Simulation summary

Q: What does LDA give for HfWZn₆ [P4/mmm, tetragonal]?
A: The mean atomic volume is 14.1 Å^3/atom.

Task: estimate the PBEsol result for titanium(IV) oxide [P4₂/nmc, tetragonal] (keeping the HfO₂ lattice).
Answer: lowest ω_opt(Γ) (< 0 if imaginary) -134.5 cm-1, ε∞ (isotropic average) 8.683, polarization-averaged long-wavelength refractive index 2.947 and optical anisotropy Δn (ne − no) -0.593
Experimentally, unstrained TiO2 (phase not stated) has a refractive index of 2.7 (at 632 nm, 298 K). Experimentally, unstrained TiO2 (rutile, P42/mnm) has an electronic permittivity of 7.37 (weighted mean over directions) and a size of the birefringence of 0.287 (visible).

Task: estimate the PBE result for silver plumbite [C2/c, monoclinic] (uniaxial strain ε = -3% along [100]).
Answer: unit cell dimension a 8.534 Å, lattice parameter b 9.199 Å, cell parameter along the c axis 6.175 Å, theoretical density 8.155 g/cc, ⟨dNN⟩ 2.135 Å and shortest center-to-vertex distance in the Pb coordination polyhedron 2.272 Å
When Ag2PbO2 (C2/c) is measured, b = 8.704 Å (crystal structure refinement, on the paper's own axes).

Task: estimate the PBEsol result for Ti₁₀Ge₅Si [Amm2, orthorhombic] (+3% (100) biaxial strain).
Answer: unit cell dimension a 5.084 Å, lattice parameter b 13.33 Å, cell parameter along the c axis 7.714 Å, theoretical density 5.526 g/cc, ⟨dNN⟩ 2.602 Å and shortest center-to-vertex distance in the Ti coordination polyhedron 2.531 Å

Task: estimate the PBE result for Ni₂VSi [Pmm2, orthorhombic].
Answer: mean atomic volume 11.7 Å^3/atom

Q: What does PET-MAD-S 1.6 (machine-learned potential) give for Sr₄CuCoN₄ [C2/m, monoclinic] (+0.5% (001) biaxial strain)?
A: The mean atomic volume is 18.5 Å^3/atom.

Q: What does HSE06@PBE give for Al₂AsSb [R3m, rhombohedral]?
A: The computed bandgap is 1.10 eV.

Q: What does PW91 give for LiNi [Pm3̄m, cubic]?
A: The mean carrier speed at the Fermi energy is 3.898 10⁵ m/s.

Task: estimate the PBE result for PbB₂SnO₆ [R3̄, rhombohedral].
Answer: computed bandgap 3.14 eV

Task: estimate the LDA (VWN) result for TiNiSi-type MnCoSi.
Answer: DOS within ~0.4 eV of EF 0.781 states/eV per atom, spin polarization P close to the Fermi level -18.25 % and maximum local spin moment 2.769 μ_B
Measurements on it find an ordered moment of 2.6 μB (for Mn, 4.2 K, neutron diffraction).

Q: What does MACE-MPA-0 (machine-learned potential) give for Al₅BAs₆ [P3m1, trigonal]?
A: The polycrystalline shear modulus in the Voigt-Reuss-Hill approximation is 32.12 GPa, the aggregate Young's modulus Y (VRH) is 84.88 GPa, the elastic stiffness c11 is 122.5 GPa, the elastic stiffness c12 is 62.88 GPa, the elastic stiffness c13 is 45.73 GPa and the elastic stiffness c33 is 159.6 GPa.

Q: What does PBE give for HfZrO4 [P21/m]?
A: The computed smallest direct gap is 4.434 eV.

Q: What does PBEsol give for trilithium antimonide [P4/mmm, tetragonal]?
A: The bulk modulus K is 30 GPa.

Q: What does LDA give for spinel MnIn₂O₄ (remark: doubtful: it includes the strain energy of another functional's geometry)?
A: The enthalpy of formation is -1.72 eV per atom.

Task: estimate the PBEsol result for FeIr₃Sn₄ [R3, rhombohedral] (+2.4% (0001) biaxial strain, out-of-plane dimension fixed) (remark: not the ground state).
Answer: density of states at the Fermi level 0.709 states/eV per atom, spin polarization P close to the Fermi level -60.24 %, maximum local spin moment 1.942 μ_B, ΔE vs. the undeformed cell 19.41 meV per atom and average in-plane stress (tensile positive) 6.904 GPa

Q: What does PBEsol give for Bi₂RuFeO₆ [R3, rhombohedral] (-1% (0001) biaxial strain)?
A: The mean atomic volume is 12.1 Å^3/atom.

Q: What does r2SCAN give for ZrNbF₆ [Fm3̄m, cubic] (keeping the ZrVF₆ lattice)?
A: The ⟨dNN⟩ is 2.033 Å and the average nearest-neighbor distance at the 6-coordinate Nb site is 2.042 Å.

Q: What does r2SCAN give for cubic gallium(III) antimonide?
A: The unit cell dimension a is 6.134 Å, the theoretical density is 5.512 g/cc and the ⟨dNN⟩ is 2.656 Å.
Measurements on it find a = 6.094 Å (cubic, 298 K) and a density of 5.62 g/cm³ (zincblende).

Q: What does PBE+D3(BJ) give for VWSe4 [P-6m2] (on the lattice of TaWSe4)?
A: The magnetic moment per atom is 0.15 μB/atom.

Q: What does MACE-MPA-0 (machine-learned potential) give for Co₃NiSiPb [P3m1, trigonal] (uniaxial ε_[0001] = -1.5%, ε⊥ = 0)?
A: The ΔE vs. the undeformed cell is 0.742 meV per atom and the stress along the uniaxial loading direction (positive for tension) is -1.197 GPa.

Task: estimate the HSE06@PBE result for CuAu-ordered GaAlAs2 [P-4m2].
Answer: computed smallest direct gap 1.975 eV

Task: estimate the PET-OMAD-S+D3(BJ) (machine-learned potential) result for AgInPCl [P3m1, trigonal] (+4.5% (101̄0) biaxial strain) (remark: without LO-TO splitting).
Answer: highest Γ-point phonon frequency 331 cm-1

Q: What does HSE06 give for a sheet of VOCl (+2% biaxial strain in its plane)?
A: The maximum local spin moment is 1.884 μ_B.

Task: estimate the EAM (force field) result for Fe₇W [Im3̄m, cubic] (shear strain of +1.5% between the [110] and [001] directions).
Answer: ΔE vs. the undeformed cell 1.106 meV per atom and σ_shear 1.955 GPa